Formula & Symmetry & Case & Theory & Remark & Result & lab value \\
\hline
ZnTe & F$\bar{4}$3m, No. 216 & - & PBEsol on HSE06 bands+SOC & - & μ$_{n}$ (directional avg., T = 300 K) 1419 cm²/(V s); hole mobility μ$_{h}$ at room temperature (averaged over directions) 167.6 cm²/(V s) & electron mobility 340 cm²/(V s) (298 K), hole mobility 0.01 m²/(V s) (300 K, p-type) \\
Cd$_{2}$SSe & P$\bar{4}$m2, No. 115 & - & PBEsol on HSE06 bands+SOC & - & μ$_{n}$ (directional avg., T = 300 K) 538.9 cm²/(V s); μ$_{n}$ (⊥ c, T = 300 K) 544.0 cm²/(V s); mobility of electrons parallel to the c axis at room temperature 528.7 cm²/(V s); electron mobility (strain-plane average, 300 K) 544.0 cm²/(V s); μ$_{e}$,⊥(300 K) along the strain-plane normal 528.7 cm²/(V s); hole mobility μ$_{h}$ at room temperature (averaged over directions) 42.91 cm²/(V s) & - \\
antifluorite K$_{2}$Se & - & at 2 GPa & PBEsol on HSE06 bands+SOC & - & μ$_{n}$ (directional avg., T = 300 K) 68.11 cm²/(V s) & - \\
zinc-blende BP & - & - & PBEsol on HSE06 bands+SOC & - & μ$_{n}$ (directional avg., T = 300 K) 1391 cm²/(V s); longitudinal electron mobility (parallel to stress, 300 K) 1391 cm²/(V s); electron mobility μ$_{e}$ at room temperature averaged over directions normal to the stress axis 1391 cm²/(V s); hole mobility μ$_{h}$ at room temperature (averaged over directions) 1018 cm²/(V s); μ$_{h}$ along the stress axis at room temperature 1018 cm²/(V s); mean hole mobility transverse to the applied stress at room temperature 1018 cm²/(V s) & electron mobility 40 cm²/(V s) (300 K), hole mobility 500 cm²/(V s) (1e+18 carriers per cm³, 295 K) \\
wurtzite InN & P6$_{3}$mc, No. 186 & - & PBEsol on HSE06 bands+SOC & doubtful: the result may have an error that comes from the set-up or the analysis & μ$_{n}$ (directional avg., T = 300 K) 5231 cm²/(V s); μ$_{n}$ (⊥ c, T = 300 K) 5430 cm²/(V s); mobility of electrons parallel to the c axis at room temperature 4832 cm²/(V s); longitudinal electron mobility (parallel to stress, 300 K) 4832 cm²/(V s); electron mobility μ$_{e}$ at room temperature averaged over directions normal to the stress axis 5430 cm²/(V s) & electron mobility 3200 cm²/(V s) (wurtzite, 298 K, low doping), electron mobility 3300 cm²/(V s), electron mobility 3200 cm²/(V s) (wurtzite) \\
InGaN$_{2}$ & R$\bar{3}$m, No. 166 & -1% isotropic strain within the (0001) plane & PBEsol on HSE06 bands+SOC & - & μ$_{n}$ (directional avg., T = 300 K) 638.7 cm²/(V s); electron mobility (strain-plane average, 300 K) 628.5 cm²/(V s); μ$_{e}$,⊥(300 K) along the strain-plane normal 659.2 cm²/(V s); hole mobility μ$_{h}$ at room temperature (averaged over directions) 67.81 cm²/(V s); mean μ$_{p}$ within the strained plane at room temperature 64.52 cm²/(V s) & - \\
cubic CdTe & - & +2.4% isotropic strain within the (001) plane & PBEsol on HSE06 bands+SOC & - & μ$_{n}$ (directional avg., T = 300 K) 1293 cm²/(V s); electron mobility (strain-plane average, 300 K) 1283 cm²/(V s); μ$_{e}$,⊥(300 K) along the strain-plane normal 1313 cm²/(V s); hole mobility μ$_{h}$ at room temperature (averaged over directions) 149.9 cm²/(V s); mean μ$_{p}$ within the strained plane at room temperature 121.1 cm²/(V s); hole drift mobility perpendicular to the plane of strain (T = 300 K) 207.4 cm²/(V s) & unstrained CdTe (F-43m): electron mobility 1050 cm²/(V s) (295 K), hole mobility 100 cm²/(V s) (maximum value) \\
CdS & P6$_{3}$/mmc, No. 194 & - & PBEsol on HSE06 bands+SOC & - & μ$_{n}$ (directional avg., T = 300 K) 463.1 cm²/(V s); μ$_{n}$ (⊥ c, T = 300 K) 469.9 cm²/(V s); mobility of electrons parallel to the c axis at room temperature 449.5 cm²/(V s) & CdS (P63mc): electron mobility 0.034 m²/(V s) (300 K, pure), electron mobility 265 cm²/(V s) (in the basal plane, 295 K, drift mobility, time of flight), electron mobility 340 cm²/(V s) (300 K, intrinsic) \\
zinc-blende GaAs & F$\bar{4}$3m, No. 216 & - & PBEsol on HSE06 bands+SOC & - & μ$_{n}$ (directional avg., T = 300 K) 9077 cm²/(V s); hole mobility μ$_{h}$ at room temperature (averaged over directions) 405.7 cm²/(V s) & electron mobility 8500 cm²/(V s) (300 K, handbook's upper value for pure samples), hole mobility 450 cm²/(V s) (295 K, Hall mobility) \\
sphalerite ZnSe & - & -1% [111] uniaxial strain & PBEsol on HSE06 bands+SOC & - & μ$_{n}$ (directional avg., T = 300 K) 807.7 cm²/(V s); longitudinal electron mobility (parallel to stress, 300 K) 795.0 cm²/(V s); electron mobility μ$_{e}$ at room temperature averaged over directions normal to the stress axis 814.1 cm²/(V s); hole mobility μ$_{h}$ at room temperature (averaged over directions) 90.02 cm²/(V s); μ$_{h}$ along the stress axis at room temperature 144.9 cm²/(V s); mean hole mobility transverse to the applied stress at room temperature 62.59 cm²/(V s) & unstrained ZnSe (F-43m): electron mobility 540 cm²/(V s) (300 K, drift mobility, purest material), hole mobility 28 cm²/(V s) (298 K) \\
BaAlGeH & P3m1, No. 156 & -1% isotropic strain within the (0001) plane & PBEsol on HSE06 bands+SOC & - & μ$_{n}$ (directional avg., T = 300 K) 122.6 cm²/(V s); electron mobility (strain-plane average, 300 K) 160.5 cm²/(V s); μ$_{e}$,⊥(300 K) along the strain-plane normal 46.72 cm²/(V s); hole mobility μ$_{h}$ at room temperature (averaged over directions) 173.2 cm²/(V s); mean μ$_{p}$ within the strained plane at room temperature 220.3 cm²/(V s); hole drift mobility perpendicular to the plane of strain (T = 300 K) 78.95 cm²/(V s) & - \\
B2AsSb & R3m & +3% uniaxial strain along [0001] & PBEsol on HSE06 bands+SOC & - & μ$_{n}$ (directional avg., T = 300 K) 462.1 cm²/(V s); longitudinal electron mobility (parallel to stress, 300 K) 598.4 cm²/(V s); electron mobility μ$_{e}$ at room temperature averaged over directions normal to the stress axis 394.0 cm²/(V s); hole mobility μ$_{h}$ at room temperature (averaged over directions) 3272 cm²/(V s); μ$_{h}$ along the stress axis at room temperature 1151 cm²/(V s); mean hole mobility transverse to the applied stress at room temperature 4333 cm²/(V s) & - \\
BAlP$_{2}$ & P$\bar{4}$m2, No. 115 & - & PBEsol on HSE06 bands+SOC & - & μ$_{n}$ (directional avg., T = 300 K) 250.1 cm²/(V s); μ$_{n}$ (⊥ c, T = 300 K) 220.5 cm²/(V s); mobility of electrons parallel to the c axis at room temperature 309.1 cm²/(V s); hole mobility μ$_{h}$ at room temperature (averaged over directions) 402.1 cm²/(V s); 300 K ab-plane hole mobility μ$_{h}$ 406.4 cm²/(V s) & - \\
AlGaP$_{2}$ & P$\bar{4}$m2, No. 115 & - & PBEsol on HSE06 bands+SOC & - & μ$_{n}$ (directional avg., T = 300 K) 233.0 cm²/(V s); mobility of electrons parallel to the c axis at room temperature 330.6 cm²/(V s); hole mobility μ$_{h}$ at room temperature (averaged over directions) 133.0 cm²/(V s); 300 K ab-plane hole mobility μ$_{h}$ 135.2 cm²/(V s) & - \\
zinc-blende ZnO & - & - & PBEsol on HSE06 bands+SOC & - & μ$_{n}$ (directional avg., T = 300 K) 313.9 cm²/(V s) & ZnO (adamantine, P63mc): electron mobility 200 cm²/(V s) (300 K, Hall mobility) \\
CaAlSiH & P3m1, No. 156 & -2% isotropic strain within the (0001) plane & PBEsol on HSE06 bands+SOC & doubtful & μ$_{n}$ (directional avg., T = 300 K) 158.9 cm²/(V s); electron mobility (strain-plane average, 300 K) 212.7 cm²/(V s); μ$_{e}$,⊥(300 K) along the strain-plane normal 51.48 cm²/(V s) & - \\